First-principles data

Crystal & Space group & Case & Method & Remark & Result & measured \\
\hline
MgZn3STe3 & Pm & - & MACE-MPA-0 (machine-learned potential) & - & bulk modulus B_0 44 GPa & - \\
johachidolite (CaAlB3O7) & - & neutral aluminum antisite on the boron site (site 2 of 2), 48-atom cell & DSH & - & computed maximum gap around the Fermi energy 9.116 eV; computed energy gap between occupied and unoccupied states 9.116 eV & - \\
NaNiO2 & Pmmn & (100)-oriented surface, 8.4 Å film & r2SCAN & - & near-Fermi-level density of states (DOS, window half-width ≈ 0.2 eV) 0.287 states/eV per atom; spin polarization near the Fermi level -45.79 %; largest on-site spin moment 1.516 Bohr magnetons & - \\
CaCuAu3Al8 & C2/m & - & MACE-MPA-0 (machine-learned potential) & - & Debye temperature from elastic wave velocities 302.2 K & - \\
CrIr5 & P4/mmm & (110)-oriented surface, 3.8 Å film & r2SCAN+rVV10 & doubtful: the cells may be in different spin or electronic states, so their differences needn't come from the stated change & near-Fermi-level density of states (DOS, window half-width ≈ 0.2 eV) 1.717 states/eV per atom & - \\
SnGe4Se4Te & R3m & - & PBEsol & - & elastic constant C33 56.31 GPa; elastic constant C44 35.22 GPa; isotropic Poisson ratio (VRH) 0.238; longitudinal wave velocity of the polycrystalline aggregate 3.793 km/s; transverse acoustic velocity v_T in polycrystalline form 2.223 km/s; Debye temperature from elastic wave velocities 255.8 K & - \\
YSc2Rh3 & P4/mmm & neutral scandium antisite on the yttrium site, 24-atom cell & r2SCAN & - & average displacement of first-nearest-neighbor atoms away from the defect site -0.036 angstrom; greatest distance moved by any host atom 0.056 angstrom & - \\
Sr4PtPd5P6 & Immm & - & HISS & - & near-Fermi-level density of states (DOS, window half-width ≈ 0.4 eV) 0.218 states/eV per atom & - \\
Sr2Pt2GaAl & C2/c & neutral gallium vacancy, 24-atom cell, from the pure elements & r2SCAN & - & ΔE_f 1.44 eV & - \\
Ba6RhSb2 & P31m & neutral native antimony interstitial, 27-atom cell, from the pure elements & HSE06 & doubtful: it includes the strain energy of another functional's geometry & ΔE_f -2.33 eV & - \\
Lu4SnGeTe2 & I-4 & - & r2SCAN & - & average electron effective mass 0.95 mₑ & - \\
Mo3S2Se4 & Cm & - & HSE06+D3(BJ) & - & computed E_g^dir 1.981 eV; direction-averaged hole mass m_h (harmonic mean) 0.776 mₑ & - \\
In7GaSe6S2 & P3m1 & neutral sulfur vacancy (site 2 of 2), 48-atom cell, from the pure elements & LDA & doubtful: it includes the strain energy of another functional's geometry & ΔE_f 2.75 eV & - \\
Cd6S5Te & C2 & (100)-oriented surface, 18.9 Å film & r2SCAN & - & surface energy 0.45 J/m2 & - \\
Sc4Ge3 & I-43d & - & rev-vdW-DF2 & - & formation energy from the elements -0.86 eV per atom & - \\
Y4GaAu3 & Cm & - & r2SCAN & - & transverse acoustic velocity v_T in polycrystalline form 1.833 km/s; Debye temperature from elastic wave velocities 212.9 K & - \\
Au2Ag3 & Immm & - & MACE-MPA-0 (machine-learned potential) & - & lowest optical phonon frequency at Γ (imaginary shown as negative) 45.52 cm-1 & - \\
W2Co3Pt4 & C2/m & - & vdW-DF2 & - & near-Fermi-level density of states (DOS, window half-width ≈ 0.2 eV) 0.875 states/eV per atom; spin polarization near the Fermi level -39.69 %; largest on-site spin moment 1.009 Bohr magnetons & - \\
NiAs-type CoSb & P6_3/mmc & (11-20)-oriented surface, 5.7 Å film & r2SCAN+rVV10 & doubtful & magnetization M 0.31 μB per atom & - \\
B2 TiRu & Pm-3m & - & optB86b-vdW & - & near-Fermi-level density of states (DOS, window half-width ≈ 0.4 eV) 0.313 states/eV per atom & - \\
TaSnS3Se & P3m1 & nitrogen dopant on a sulfur site (site 2 of 3), 1 in 12 & rev-vdW-DF2 & - & near-Fermi-level density of states (DOS, window half-width ≈ 0.4 eV) 0.404 states/eV per atom & - \\
Cu3Al & I4/mmm & palladium dopant on a copper site (site 2 of 2), 16.7% Pd & r2SCAN & - & near-Fermi-level density of states (DOS, window half-width ≈ 0.4 eV) 0.301 states/eV per atom & - \\
In2Al5P2As5 & R3m & silicon dopant on an arsenic site (site 1 of 5), 1 in 20 & HSE06 & - & computed maximum gap around the Fermi energy 1.574 eV; computed energy gap between occupied and unoccupied states 0.000 eV & - \\
NiCuIn4 & P4/mmm & - & PBEsol & without LO-TO splitting & highest optical phonon frequency at Γ 196 cm-1 & - \\
Ga6N5Sb & Pm & - & r2SCAN & - & lattice parameter a 5.908 angstrom; lattice parameter b 3.300 angstrom; c 8.400 angstrom & - \\
Ru6NiAl7 & R-3 & germanium dopant on an aluminum site (next to 1 Ni and 7 Ru), 1 in 14 & SOGGA & - & near-Fermi-level density of states (DOS, window half-width ≈ 0.4 eV) 0.653 states/eV per atom & - \\
Ti4Cr3N7 & I4mm & - & SevenNet-l3i5 (machine-learned potential) & not the ground state & Hill shear modulus 107.0 GPa; VRH-averaged elastic modulus E 282.4 GPa; elastic constant C11 433.9 GPa; elastic constant C12 231.4 GPa; elastic constant C13 147.2 GPa; elastic constant C33 436.5 GPa & - \\
ZrMo2O8 & C2/m & - & OFR2 & doubtful: it relaxed to a cell whose proportions differ from the given one's by over 8% & mean atomic volume 14.7 A^3/atom & ZrMo2O8 (C2/c): volume 13.00 Å³/atom (diffraction) \\
Li2CdGe & Fm-3m & neutral cadmium vacancy, 32-atom cell, from the pure elements & AM05 & doubtful: it includes the strain energy of another functional's geometry & ΔE_f 0.69 eV & - \\
Ba4Ir2O9 & P-3m1 & arsenic dopant on an oxygen site (6-fold site), 1 in 18 & PBEsol & - & near-Fermi-level density of states (DOS, window half-width ≈ 0.4 eV) 0.491 states/eV per atom; spin polarization near the Fermi level -7.12 %; total spin magnetic moment of the cell 3.806 Bohr magnetons; largest on-site spin moment 0.817 Bohr magnetons & - \\
BeCd2Te3 & Cmc21 & - & PBEsol & - & computed bandgap energy 1.44 eV & - \\
SrZrO3 & C2/c & (110) surface, 11.1 Å film & r2SCAN & - & computed E_g^dir 2.866 eV & - \\